First-principles data

| Compound | Symmetry | System | expt. | Theory | Remark | Volume [Å³/atom] |
|---|---|---|---|---|---|---|
| tetragonal BaSiN<sub>2</sub> | I-42d | +0.8% isotropic strain within the (110) plane | unstrained BaSiN2 (Cmce): volume = 15.09 Å³/atom (150 K, diffraction) | DFT (PBEsol) | - | 14 |
| tetragonal scheelite BiVO<sub>4</sub> | I4<sub>1</sub>/a | - | BiVO4 (Pbcn): volume = 13.46 Å³/atom (diffraction) | MACE-MPA-0 (machine-learned potential) | - | 13 |
| TiWTaC3 | P3m1 | - | - | SevenNet-l3i5 (machine-learned potential) | - | 11 |
| monoclinic Al<sub>5</sub>NAs<sub>3</sub>Sb | Cm | - | - | vdW-DF-C09 | - | 21 |
| Ca2Pd2Cd | Immm | - | - | HISS | - | 23 |
| SrIn2P2 | R-3m | - | SrIn2P2 (P63/mmc): volume = 25.86 Å³/atom (90 K, diffraction) | DFT (PBEsol) | - | 26 |
| tetragonal Nb<sub>2</sub>Te | P4/nmm | - | - | rVV10 | - | 22 |
| rhombohedral Cs<sub>2</sub>PbS<sub>2</sub>O<sub>8</sub> | R-3m | - | - | r2SCAN meta-GGA | - | 17 |
| Tl2Ga2AlSb5 | R3m | - | - | HSE06 hybrid DFT | - | 32 |
| Tl2ZnF4 | I4/mmm | - | - | r2SCAN meta-GGA | - | 17 |
| SnSi4 | I-4m2 | - | - | r2SCAN meta-GGA | - | 23 |
| Mg2CdZnTe4 | P-4m2 | at 1.5 GPa | - | DFT (PBEsol) | - | 31 |
| tetragonal HfZr<sub>3</sub>Pt<sub>2</sub> | P4mm | - | - | HSE06 hybrid DFT | - | 20 |
| L10 CoPd | - | - | - | MACE-MPA-0 (machine-learned potential) | not the ground state | 14 |
| Pb2Zn2SSe3 | R3m | - | - | MACE-MPA-0 (machine-learned potential) | - | 29 |
| tetragonal YHfAl | P4/nmm | - | - | optB88-vdW | - | 24 |
| monoclinic ScAl<sub>3</sub>N<sub>4</sub> | Pm | +3% isotropic strain within the (100) plane | - | r2SCAN meta-GGA | - | 12 |
| trigonal Ga<sub>2</sub>AlAs<sub>3</sub> | P3m1 | +1.2% isotropic strain within the (0001) plane | - | DFT (PBEsol) | - | 23 |
| cubic ZrFeRhGa | F-43m | - | - | HSE06 hybrid DFT | - | 15 |
| H | Pa-3 | - | - | rVV10 | doubtful: two programs disagree under rVV10 | 9 |
| orthorhombic Mg<sub>3</sub>ZnO<sub>2</sub>S<sub>2</sub> | Pmm2 | - | - | HSE06 hybrid DFT | - | 14 |
| Ge7Si3 | R3m | +0.8% biaxial strain in the (11-20) plane | - | r2SCAN meta-GGA | - | 22 |
| trigonal Co<sub>2</sub>Ga<sub>2</sub>Ge | P-3m1 | - | - | DFT (PBEsol) | - | 13 |
| tetragonal Mg<sub>5</sub>S<sub>4</sub>Te | I-4m2 | -1% isotropic strain within the (001) plane | - | SG4 | - | 24 |